First-principles data

HSE06@PBE predicts that the (112̄0) facet of ordered Hg₀.₅Zn₀.₅S in P3m1 (7.9 Å film) has a computed band gap of 2.50 eV.

Experiment gives Ga0.75Al0.25N (alloy, P63mc) a band gap of 3.95 eV (film, 106 nm, 300 K, spectroscopic ellipsometry). HSE06@PBE predicts that the (010) facet of ordered Ga₀.₇₅Al₀.₂₅N in Cm (7.9 Å film) has a computed smallest direct gap of 3.222 eV.

WC predicts that an atomically thin sheet of ordered GaTe₀.₅Se₀.₅ (under +0.5% of biaxial strain in its plane) (remark: doubtful) has an ionization potential of 5.73 eV.

PBE+D3(BJ) gives a sheet of 12R-PbI2 in R-3m (1 layer) an electron affinity of 3.70 eV.

PET-MAD-S 1.6 (machine-learned potential) predicts that the (110) facet of B1 BaTe (12.5 Å film) has a surface energy of 0.59 J/m².

MACE-MPA-0 (machine-learned potential) predicts that the (112̄0) facet of hexagonal La₂O₃ in P3̄m1 (3.9 Å film) has a surface energy of 0.89 J/m².

DFT (PBEsol) gives MnNi3Al4 in P4/mmm a lattice constant a of 2.818 Å and a lattice constant c of 12.03 Å.

r2SCAN meta-GGA predicts that TaRe in Cmmm has a density of states within about 0.4 eV of the Fermi level of 0.503 states/eV per atom.

MACE-MPA-0 (machine-learned potential) gives BaSrHfTiO₆ in Cm a highest zone-centre vibration of the computed cell of 779.6 cm⁻¹ and an energy of mixing from BaSrTi2O6 and BaSrHf2O6 in the Imm2 structure of 9.984 meV/atom.

PET-MAD-S 1.6 (machine-learned potential) gives WReSe₄ in Cm (remark: doubtful: it includes the strain energy of another functional's geometry) an energy of formation of -0.37 eV per atom.

PBE0@PBE gives Ge₅SiP₆ in Cm a computed smallest direct gap of 1.435 eV.

As measured, SrIn2P2 (P63/mmc) has a = 4.095, c = 17.812 Å (hexagonal layered, single crystal, quoted from earlier crystal growth work). DFT (PBE) predicts that SrIn2P2 in P63/mmc has a lattice constant a of 4.154 Å and a lattice constant c of 18.02 Å.

Experiment gives TiO2 (P42/mnm) a volume of 10.39 Å³/atom (diffraction). rigid-ion Morse (force field) gives TiO₂ in P3₂21 a volume of 19.2 Å³ per atom.

DFT (PBE) gives the (112̄0) facet of ordered AlP₀.₅As₀.₅ in R3m (13.9 Å film) a surface energy of 0.78 J/m².

In experiments on Bi2Pd (C2/m), the band gap is 0 eV (α, a metal, no gap). DFT-LDA gives α-Bi₂Pd in C2/m a computed band gap of 0.00 eV.

DFT (PBE) predicts that Se substituting for S in TaSnS2 in P63/mmc (1 in 16) has a substitution energy of 0.52 eV.